Simulation summary

GaSe in C2/m, ultrathin sheet, 2-layer slab
functional: r2SCAN+D3(BJ)
theoretical min. direct gap: 2.240 eV
lab value: bulk GaSe (hexagonal layered): smallest direct gap 2.2 eV

ZrHfSe₄ in C2/m, ultrathin sheet, 3-layer slab
functional: PBE0@PBE
remark: doubtful: the step to a band edge, which was taken from another method's bands, may not hold here
theoretical min. direct gap: 1.723 eV

Bi2S3 in R-3m, sheet, 2 layers
functional: HSE03
theoretical min. direct gap: 1.146 eV
lab value: Bi2S3 (Pnma): smallest direct gap 1.7 eV (electrodeposited film)

MoHfO₅(010) in Cm, slab thickness = 3.8 Å
functional: r2SCAN meta-GGA
remark: doubtful: the cells may differ in a second way, such as a distortion that only some of them made, so their differences needn't come from the stated change
theoretical min. direct gap: 3.044 eV

zircon-type ThGeO₄(110), slab thickness = 12.8 Å
functional: HSE06+D3(BJ)
theoretical min. direct gap: 5.223 eV

AlGa₃N₃P(010) in Cm, slab thickness = 5.0 Å
functional: rev-vdW-DF2
theoretical min. direct gap: 1.292 eV

In₅P₃Sb₂(100) in Imm2, slab thickness = 8.6 Å
functional: r2SCAN meta-GGA
theoretical min. direct gap: 1.367 eV

SnGeS₂(010) in Cm, slab thickness = 3.9 Å
functional: HSE06@PBE
theoretical min. direct gap: 1.965 eV

Al₃Ga₂As₄Sb(11-20) in R3m, slab thickness = 6.1 Å
functional: DFT (PBEsol)
remark: doubtful: the gap is so narrow that the bands may be crossed or inverted
theoretical min. direct gap: 0.144 eV

MgSiN₂(11-20) in R3m, slab thickness = 7.7 Å
functional: PBE+D3(BJ)
theoretical min. direct gap: 1.540 eV
lab value: MgSiN2 (Pna21): smallest direct gap 6.35 eV (film, optical transmittance)

MoSeTe in R3m, ultrathin sheet, 2-layer slab
functional: PBE+rVV10L
theoretical min. direct gap: 0.945 eV

CuPt-ordered AlGaAs₂(11-20), slab thickness = 12.2 Å
functional: PBE+D3(BJ)
theoretical min. direct gap: 1.417 eV

Zn₄S₃Te(11-20) in P3m1, slab thickness = 3.9 Å
functional: RPBE
theoretical min. direct gap: 3.302 eV

In₂TeSe in Cm, ultrathin sheet, 1L nanosheet
functional: DFT-LDA
theoretical min. direct gap: 1.361 eV

MgCdS₂(11-20) in P3m1, slab thickness = 8.2 Å
functional: DFT-LDA
theoretical min. direct gap: 2.388 eV

Al₃GaO₆(11-20) in R-3, slab thickness = 9.8 Å
functional: HSE06 hybrid DFT
theoretical min. direct gap: 5.217 eV
lab value: Al3GaO6 (alloy, R-3c): band gap 7.88 eV (film, XPS energy-loss onset)

cinnabar-type HgTe(10-10), slab thickness = 6.9 Å
functional: HSE06@PBE
theoretical min. direct gap: 1.294 eV
lab value: bulk HgTe (F-43m): band gap 0.0 eV (300 K)

beta-Ga₂O₃(100), slab thickness = 17.9 Å
functional: DFT (PBEsol)
theoretical min. direct gap: 2.273 eV
lab value: bulk Ga2O3 (β, C2/m): smallest direct gap 4.9 eV (ARPES)

SnGeBi₄Te₈ in Cm
functional: HSE06@PBE
theoretical min. direct gap: 0.281 eV

shcherbinaite (V₂O₅), ultrathin sheet, 1L nanosheet
functional: HSEsol
theoretical min. direct gap: 3.926 eV
lab value: bulk V2O5 (Pmmn): smallest direct gap 2.3 eV (powder, diffuse reflectance)

diamond cubic Si(111), 12.6 Å film with H-terminated surfaces
functional: HSEsol
theoretical min. direct gap: 2.415 eV
lab value: bulk Si (Fd-3m): smallest direct gap 3.4 eV (298 K, at Γ)

ZrHfO₄(010) in Pmmn, slab thickness = 3.6 Å
functional: DFT (PBE)
theoretical min. direct gap: 3.782 eV

ZnSiN2 in R3m, (11-20) surface, 9.3 Å film
functional: HSE06@PBE
theoretical min. direct gap: 2.478 eV

Pb₃S₂Se(11-20) in P-3m1, slab thickness = 8.4 Å
functional: DFT (PBE)
theoretical min. direct gap: 1.276 eV

Ga₂ZnS₄ in R-3m, ultrathin sheet, 1L nanosheet
functional: HSEsol
theoretical min. direct gap: 2.394 eV

vacancy-ordered double perovskite PtCs₂Br₆(110), slab thickness = 7.5 Å
functional: HSE06@PBE
theoretical min. direct gap: 2.731 eV
lab value: bulk PtCs2Br6 (Fm-3m): optical gap 1.88 eV (powder)

AlGa₂PAs₂ in Imm2
functional: HSE06@PBE
theoretical min. direct gap: 1.740 eV

InBr in Cmcm
functional: PBE0@PBE
theoretical min. direct gap: 2.394 eV
lab value: smallest direct gap 2.33 eV (2 K, polarised reflection)

SnPbSeTe(11-20) in R3m, slab thickness = 8.8 Å
functional: HSE06@PBE
theoretical min. direct gap: 1.201 eV

WSSe in P-3m1, ultrathin sheet, 3-layer slab
functional: PBE+D3(BJ)
theoretical min. direct gap: 1.739 eV
lab value: WSSe (alloy, P63/mmc): optical gap 1.77 eV (1 layer, micro-photoluminescence peak)

AlInCdO₄(11-20) in R3m, slab thickness = 8.3 Å
functional: DFT (PBE)
theoretical min. direct gap: 1.301 eV

HgCdTe₂, (11-20)-oriented film, slab thickness ca. 7 Å, Miller indices {110} referred to the underlying cubic lattice
functional: HSE06@PBE
theoretical min. direct gap: 1.609 eV